Computed values

compound  space group  case  method  remark  result  expt.
caesium silver antimony bromide double perovskite  -  tellurium atom occupying a bromine lattice site, site fraction 1/18  DFT-PBEsol  doubtful: the cells may differ in a second way, such as a distortion that only some of them made, so their differences needn't come from the stated change  calculated largest eigenvalue gap in the neighborhood of the Fermi level 0.475 eV  undoped Cs2AgSbBr6 (double perovskite, Fm-3m): band gap = 1.64 eV (indirect)
zinc-blende aluminium nitride  -  -  HSE06+D3(BJ)-ATM  -  calculated largest eigenvalue gap in the neighborhood of the Fermi level 4.552 eV; calculated HOMO-LUMO energy gap ΔEHL 4.552 eV  band gap = 5.4 eV (zincblende, 0 K)
half-Heusler TiPtSn  -  hafnium atom occupying a titanium lattice site, site fraction 1/8  PBEsol0  -  calculated largest eigenvalue gap in the neighborhood of the Fermi level 2.037 eV; calculated HOMO-LUMO energy gap ΔEHL 2.037 eV  -
Ge2SnSiO8  Immm  neutral germanium-site vacancy, periodic cell with 36 atoms  DFT (r2SCAN)  -  calculated largest eigenvalue gap in the neighborhood of the Fermi level 1.859 eV; calculated HOMO-LUMO energy gap ΔEHL 0.000 eV  -
SnSSe  C2  aluminum atom occupying a tin lattice site (next to 2 S and 4 Se), site fraction 1/8  PBE0  -  calculated largest eigenvalue gap in the neighborhood of the Fermi level 0.778 eV; total spin moment per cell 1 μ_B; maximum site-projected spin moment 0.171 μ_B  SnSSe (alloy, P-3m1): band gap = 1.59 eV (nanostructure, diffuse reflectance)
Li2NbBiO6  R3  neutral Nb-on-Bi antisite, 40-atom cell  HSE06@PBE  -  calculated largest eigenvalue gap in the neighborhood of the Fermi level 3.251 eV; calculated HOMO-LUMO energy gap ΔEHL 3.251 eV  -
Mg3Zn2O5  C2/m  -  HSE06@PBE  -  calculated largest eigenvalue gap in the neighborhood of the Fermi level 4.433 eV; calculated HOMO-LUMO energy gap ΔEHL 4.433 eV  -
GeSi5N8  Pm  -  WC  -  calculated largest eigenvalue gap in the neighborhood of the Fermi level 4.018 eV; calculated HOMO-LUMO energy gap ΔEHL 4.018 eV  -
InGaAlSb3  P1  neutral Ga-on-In antisite (site 1 of 2), 24-atom cell  HSE06@PBE  -  calculated largest eigenvalue gap in the neighborhood of the Fermi level 0.667 eV; calculated HOMO-LUMO energy gap ΔEHL 0.667 eV  -
spinel magnesium indate  -  -  LAK  -  calculated largest eigenvalue gap in the neighborhood of the Fermi level 2.801 eV; calculated HOMO-LUMO energy gap ΔEHL 2.801 eV  -
ferroelectric LiTaO3  R3c  -  TPSS  -  calculated largest eigenvalue gap in the neighborhood of the Fermi level 3.883 eV; calculated HOMO-LUMO energy gap ΔEHL 3.883 eV  band gap = 4.53 eV (powder, diffuse reflectance)
Ge2Si  Pmn21  -  PBE0@PBE  -  calculated largest eigenvalue gap in the neighborhood of the Fermi level 1.681 eV; calculated HOMO-LUMO energy gap ΔEHL 1.681 eV  -
elemental selenium  P3121  iodine at a substitutional site, doped at 1 in 27, biaxially strained by -1% in the (0001) plane  DFT (r2SCAN)  -  calculated largest eigenvalue gap in the neighborhood of the Fermi level 0.222 eV; calculated HOMO-LUMO energy gap ΔEHL 0.000 eV  undoped Se (hexagonal, P3121): band gap = 1.74 eV (300 K, direct)
Sc2InGaO6  R3  -  vdW-DF-cx  -  calculated largest eigenvalue gap in the neighborhood of the Fermi level 3.297 eV; calculated HOMO-LUMO energy gap ΔEHL 3.297 eV  -
ZnCr2O4  I41/amd  neutral Cr vacancy, 28-atom cell  DFT-PBE  -  calculated largest eigenvalue gap in the neighborhood of the Fermi level 0.809 eV; calculated HOMO-LUMO energy gap ΔEHL 0.000 eV  -
silver sulfobromide  R3  -  MS2  -  calculated largest eigenvalue gap in the neighborhood of the Fermi level 0.780 eV; calculated HOMO-LUMO energy gap ΔEHL 0.780 eV  Ag3SBr (cubic anti-perovskite, Pm-3m): band gap = 0.97 eV (film, photothermal deflection spectroscopy)
CdMg3SeTe3  Pmm2  -  GLLB-SC  -  calculated largest eigenvalue gap in the neighborhood of the Fermi level 3.176 eV; calculated HOMO-LUMO energy gap ΔEHL 3.176 eV  -
rhombohedral tetraaluminium tricarbide  R-3m  -  PBE0  -  calculated largest eigenvalue gap in the neighborhood of the Fermi level 2.891 eV; calculated HOMO-LUMO energy gap ΔEHL 2.891 eV  band gap = 2.3 eV (single crystal, optical absorption)
Ge3Si3SeN7  R3  dopants on mutually distant sites  RPBE  -  calculated largest eigenvalue gap in the neighborhood of the Fermi level 0.634 eV; calculated HOMO-LUMO energy gap ΔEHL 0.000 eV  -
Ca4SiGe  P4/mmm  -  DFT-PBEsol  -  calculated largest eigenvalue gap in the neighborhood of the Fermi level 0.455 eV; calculated HOMO-LUMO energy gap ΔEHL 0.455 eV  -
GeSiO4  C2221  neutral O vacancy (site 2 of 2), 24-atom cell  DFT-PBEsol  -  calculated largest eigenvalue gap in the neighborhood of the Fermi level 4.359 eV; calculated HOMO-LUMO energy gap ΔEHL 4.359 eV  -
MgZn2Te3  Imm2  indium atom occupying a zinc lattice site, site fraction 1/10  DFT-PBEsol  -  calculated largest eigenvalue gap in the neighborhood of the Fermi level 1.218 eV; calculated HOMO-LUMO energy gap ΔEHL 0.000 eV  -
HgZnTe2  P63mc  -  r2SCAN+D4  -  calculated largest eigenvalue gap in the neighborhood of the Fermi level 0.382 eV; calculated HOMO-LUMO energy gap ΔEHL 0.382 eV  -
dipotassium telluride  Fm-3m  iodine atom occupying a tellurium lattice site, site fraction 1/8  DFT-PBE  -  calculated largest eigenvalue gap in the neighborhood of the Fermi level 1.870 eV; calculated HOMO-LUMO energy gap ΔEHL 0.000 eV  -